r2SCAN+U predicts that BaSrCoUO$_6$ [#86] has a bulk modulus B$_0$ of 123 GPa.

r2SCAN predicts that Na$_{12}$(CN$_2$)$_5$ [#12] has a bulk modulus B$_0$ of 32 GPa.

r2SCAN gives Ca$_2$Al$_6$O$_{11}$ [#12] a bulk modulus B$_0$ of 178 GPa.

r2SCAN predicts that Sm$_2$WC$_2$ [#136] has a bulk modulus B$_0$ of 148 GPa.

r2SCAN+rVV10 gives Ga3Si4S3 [P3m1] a bulk modulus B$_0$ of 45 GPa.

r2SCAN gives ZrTa2O7 [Pnna] a bulk modulus B$_0$ of 151 GPa.

r2SCAN+rVV10 gives RbYO$_2$ [#166] a bulk modulus B$_0$ of 91 GPa.

r2SCAN gives LuZr$_2$TaPbC$_3$ [#186] a bulk modulus B$_0$ of 159 GPa.

r2SCAN gives CsSc$_2$ThAsTe$_3$ [#160] a bulk modulus B$_0$ of 48 GPa.

r2SCAN gives RbScO$_2$ [#194] a bulk modulus B$_0$ of 106 GPa.

r2SCAN gives Mg$_{13}$TeS$_{12}$ [#12] a bulk modulus B$_0$ of 74 GPa.

r2SCAN gives KAlSi [P63/mmc] a bulk modulus B$_0$ of 36 GPa.

r2SCAN gives Ba$_3$SnSeS$_3$ [#160] a bulk modulus B$_0$ of 34 GPa.

When Sc4C3 (I-43d) is measured, the bulk modulus is 157 GPa. r2SCAN+rVV10 predicts that Sc$_4$C$_3$ [#220] has a bulk modulus B$_0$ of 122 GPa.

r2SCAN predicts that KNaB$_2$Te$_2$O$_{10}$ [#33] has a bulk modulus B$_0$ of 115 GPa.

r2SCAN predicts that Zr$_4$ON$_3$ [#221] has a bulk modulus B$_0$ of 254 GPa.

r2SCAN gives Hf$_4$C$_3$O [#221] a bulk modulus B$_0$ of 250 GPa.

r2SCAN+rVV10 gives ScZr$_5$ZnSb [#25] a bulk modulus B$_0$ of 98 GPa.

r2SCAN gives Rb2HfO3 [Cmcm] a bulk modulus B$_0$ of 52 GPa.

r2SCAN predicts that TiAs$_2$O$_7$ (titanium pyroarsenate) [#15] has a bulk modulus B$_0$ of 92 GPa.

r2SCAN gives HfTa$_2$Nb$_2$W$_{12}$Os$_2$ [#65] a bulk modulus B$_0$ of 286 GPa.

r2SCAN predicts that Mg$_8$IrAu$_7$Sn$_8$ [#216] has a bulk modulus B$_0$ of 82 GPa.

r2SCAN gives Sc$_2$AgZn [#225] a bulk modulus B$_0$ of 86 GPa.

r2SCAN gives SrThSc$_2$PtGeN [#129] a bulk modulus B$_0$ of 82 GPa.